Simulation summary

Q: What does LDA give for CdZn2O3 (P31m)?
A: The theoretical bandgap energy is 0.16 eV.

Q: What does HSE12s give for Au1 F1 Ra1 S1 (No. 129)?
A: The theoretical bandgap energy is 1.32 eV.

Q: What does LDA give for La3 N1 O1 S1 Se1 (No. 8)?
A: The theoretical bandgap energy is 1.80 eV.

Q: What does HISS give for Mg6AlSn (Amm2)?
A: The theoretical bandgap energy is 0.00 eV.

Q: What does GW (G0W0@r²SCAN) give for Cd5 Mg1 S4 Se2 (No. 8)?
A: The theoretical bandgap energy is 2.35 eV.

Task: estimate the rVV10 result for Mg2 Pd1 Pt1 Si4 Sr2 (No. 21) (+2.25% biaxial strain in the (100) plane, other dimensions held).
Answer: theoretical bandgap energy 0.00 eV

Task: estimate the HSE06 result for Ag2 Rh3 Sb1 (No. 164) (+1.2% biaxial strain in the (0001) plane).
Answer: theoretical bandgap energy 0.00 eV

Task: estimate the HSE06 result for NbPd3 (Fmmm).
Answer: theoretical bandgap energy 0.00 eV

Q: What does r²SCAN-L give for L21 TiCu₂In?
A: The theoretical bandgap energy is 0.00 eV.

Q: What does GW (G0W0@PBE) give for F6 Hg1 Mg1 Na2 (No. 146) (+0.5% uniaxial strain along [1-100])?
A: The theoretical bandgap energy is 6.03 eV.

Q: What does HSE06 give for A15 V3Sn (Pm-3n) (-0.5% uniaxial strain along [110])?
A: The theoretical bandgap energy is 0.00 eV.
In the lab, unstrained V3Sn (Pm-3n) shows a band gap of 0 eV (a metal, no gap).

Q: What does HSE06 give for Se5 Sn7 Te2 (No. 166) (on the lattice of Pb7Se5Te2) (remark: doubtful: the gap is so narrow that the bands may be crossed or inverted)?
A: The theoretical bandgap energy is 0.14 eV.